We ran SevenNet-0 (machine-learned potential) on a 2D sheet of NbReS₄ (+1.2% equibiaxial in-plane strain) and found that its E(ε) − E(0) is 3.272 meV per atom and its mean normal membrane stress (tension positive) is 1.384 N/m.
We ran PBEsol+U on LiCaCrF6 (P-31c) and found that its magnetization M is 0.33 Bohr magnetons per atom.
When TiS₃ (P2₁/m, monoclinic) is calculated with GW (G0W0 from PBE), the theoretical band gap Eg is 0.96 eV. As measured, TiS3 (P21/m) has an optical gap of 1.0 eV (rounded literature value).
We ran PBE+U on Rb3Mg2FeF9 (P63/mmc) and found that its lattice parameter along the a axis is 6.023 Å and its unit-cell parameter c is 14.43 Å.
When GeSi3O8 (Cmmm) (-1.5% biaxial strain in the (010) plane) is calculated with HSE06@PBE, the theoretical direct band gap is 5.928 eV.
When Rb₄SeS₄ (P-43m, cubic) (+4.5% shear deformation between [110] and [001]) is calculated with PBE, the E(ε) − E(0) is 1.116 meV per atom and the shear stress τ is 0.222 GPa.
We ran r²SCAN+rVV10 on ZrWTi₂Si₄ (Pmm2, orthorhombic) and found that its average DOS within approximately ±0.2 eV of the Fermi level is 0.494 states/eV per atom.
We ran SevenNet-l3i5 (machine-learned potential) on Ti2CN (R-3m) (on the lattice of Zr2CN) and found that its lowest q = 0 optical phonon frequency ν_opt (minus sign if imaginary) is -77.19 cm-1.
We ran LDA on orthorhombic tridymite (SiO₂) (C222₁, orthorhombic) and found that its theoretical direct band gap is 7.183 eV. Measurements on SiO2 (P42/mnm) find an optical gap of 8.75 eV (single crystal, 290 K, optical absorption threshold).
We ran PBE+U on CrTaO₃F₂ (Cmcm, orthorhombic) and found that its magnetization M is 0.43 Bohr magnetons per atom.
We ran PBEsol on B1 CaSe (+3.38% shear deformation between [001] and [110]) and found that its E(ε) − E(0) is 2.445 meV per atom and its shear stress τ is 0.916 GPa.
When MgCdZn2O4 (P3m1) (+1.5% biaxial strain in the (0001) plane) is calculated with r2SCAN, the average volume per atom is 13.1 Å³ per atom.
We ran PW91 on LaIr3GeSi (P-6m2) and found that its average DOS within approximately ±0.4 eV of the Fermi level is 0.291 states/eV per atom.
We ran LAK on TaNbCN (P6₃mc, hexagonal) ((0001) biaxial strain, ε∥ = +1.6%, ε⊥ = 0) and found that its theoretical band gap Eg is 0.00 eV.
When VNbO₄ (P2₁/c, monoclinic) is calculated with PBE, the magnetization M is 0.33 Bohr magnetons per atom.
We ran r2SCAN on Ag₃SnP₇ (P2₁/m, monoclinic) (+3% (001) biaxial strain) (remark: doubtful) and found that its E(ε) − E(0) is 16.43 meV per atom.
We ran MACE-MPA-0 (machine-learned potential) on MnFePtCo₉ (P3m1, trigonal) and found that its lowest q = 0 optical phonon frequency ν_opt (minus sign if imaginary) is 80.81 cm-1.
We ran SevenNet-0 (machine-learned potential) on CoCuAl2 (P4/mmm) (+1.5% uniaxial strain along [100]) and found that its average volume per atom is 12.6 Å³ per atom.
We ran LDA on Mg₂AuAg (Fm-3m, cubic) (remark: without LO-TO splitting) and found that its highest optical phonon frequency at Γ is 265 cm-1.
When ZnLa2P2Te (P-6m2) is calculated with optB88-vdW, the mh* (harmonic average over directions) is 0.490 mₑ.
When CdSnP₂ (R3m, rhombohedral) (-2.4% strain along [1-100], no Poisson relaxation) is calculated with LDA, the average DOS within approximately ±0.2 eV of the Fermi level is 0.135 states/eV per atom, the E(ε) − E(0) is 4.271 meV per atom and the uniaxial stress (tension positive) is -2.372 GPa.
When ordered Ba₀.₅Sr₀.₅VO₃ (P-6m2, hexagonal) is calculated with CHGNet 0.3.0 (machine-learned potential), the C44 is 4.81 GPa and the Poisson's ratio from the Hill-averaged bulk and shear moduli is 0.381.
When InGa₂PAs₂ (Imm2, orthorhombic) (-1% (001) biaxial strain) is calculated with LDA, the mh* (harmonic average over directions) is 0.068 mₑ, the E(ε) − E(0) is 1.620 meV per atom and the mean in-plane stress (negative in compression) is -1.131 GPa.
When Rh2O3(II)-type Ga₂O₃ (+1.2% (001) biaxial strain) is calculated with SevenNet-0 (machine-learned potential), the average volume per atom is 9.9 Å³ per atom. When unstrained Ga2O3 (C2/m) is measured, the volume is 10.44 Å³/atom (273 K, diffraction).
We ran PBE on Cd4SeTe3 (P3m1) (-1% biaxial strain in the (0001) plane) and found that its lowest q = 0 optical phonon frequency ν_opt (minus sign if imaginary) is 22.42 cm-1.
We ran PBEsol+D3 on ordered CsPbCl₁.₅Br₁.₅ (P-4m2, tetragonal) and found that its mh* (harmonic average over directions) is 0.150 mₑ.
We ran PBEsol on wurtzite AlSb (+4.5% shear deformation between [1-100] and [0001]) and found that its lowest q = 0 optical phonon frequency ν_opt (minus sign if imaginary) is 43.69 cm-1.
When ScGe₂TaO₆ (Fm-3m, cubic) is calculated with PBE, the lowest q = 0 optical phonon frequency ν_opt (minus sign if imaginary) is -255.5 cm-1.
When LaAlO₃ (I4/mcm, tetragonal) (+1% uniaxial strain parallel to [001]) is calculated with PBE0@PBE, the theoretical direct band gap is 5.953 eV. When unstrained LaAlO3 (perovskite, R-3c) is measured, the band gap is 5.6 eV.
We ran PBE+D3(BJ) on Cd2Hg2S3Te (P3m1) and found that its average volume per atom is 27.8 Å³ per atom.
When ThCoPb (P-62m, hexagonal) is calculated with r²SCAN+rVV10, the heat of formation is -0.25 eV per atom.
We ran PBE+D3(BJ) on defect chalcopyrite CdAl₂Te₄ (I-4, tetragonal) and found that its theoretical band gap Eg is 1.80 eV.